Task: estimate the DFT-PBEsol result for PbHgFe4 (P-6m2, hexagonal).
Answer: volume 14.8 Å³ per atom

Q: What does DFT-PBEsol give for NiSn (Pnma) (-0.75% uniaxial strain along [001])?
A: The volume is 16.1 Å³ per atom.
When unstrained NiSn (P63/mmc) is measured, the volume is 18.18 Å³/atom (diffraction).

Q: What does AM05 give for Ga2AsBi (P-4m2, tetragonal) (remark: without LO-TO splitting)?
A: The highest zone-center phonon frequency is 226 cm⁻¹.

Task: estimate the DFT-PBEsol result for Ga2In2P3Sb (Pm, monoclinic).
Answer: density 4.946 g/cm³, mean distance to the nearest neighbour 2.447 Å, lattice constant a 5.788 Å, lattice constant b 4.087 Å, lattice constant c 8.285 Å and β of the conventional cell 90.17 °

Q: What does DFT-PBEsol give for BiNaS2 (Fddd, orthorhombic)?
A: The lattice constant a is 7.945 Å, the lattice constant b is 7.948 Å, the lattice constant c is 11.62 Å, the density is 5.361 g/cm³ and the mean distance to the nearest neighbour is 2.802 Å.

Q: What does DFT-PBE give for Nd3NiB3C3 (P63/m)?
A: The volume is 18.6 Å³ per atom.

Task: estimate the WC result for a sheet of CdBrI (+0.8% biaxial strain in its plane) (remark: doubtful).
Answer: electron affinity 3.77 eV

Task: estimate the DFT-PBE result for NbSiC2 (P-4m2).
Answer: elastic constant C13 141.2 GPa, elastic constant C33 300.4 GPa, elastic constant C44 59.39 GPa, Poisson's ratio (Hill average) 0.383, longitudinal speed of sound in a polycrystal 7.176 km/s and transverse speed of sound in a polycrystal 3.123 km/s

Q: What does DFT (LDA) give for Sn3ZrC4 (P-43m, cubic) ([001] axis strained uniaxially by +1%) (remark: doubtful)?
A: The hole mass (harmonic mean over directions) is 0.705 m_e.

Task: estimate the Stillinger-Weber (force field) result for Zn2Cd4S5Te (P3m1, trigonal) (pressurized to 2 GPa).
Answer: volume 23.9 Å³ per atom

Task: estimate the MACE-MPA-0 (machine-learned potential) result for Al3V2Hf3 (P63/mcm, hexagonal) (remark: without LO-TO splitting).
Answer: highest zone-center phonon frequency 297 cm⁻¹

Task: estimate the DFT-PBE result for VNa3O4 (I-42m, tetragonal) ((001) biaxial strain, ε = +2.4%).
Answer: volume 15.6 Å³ per atom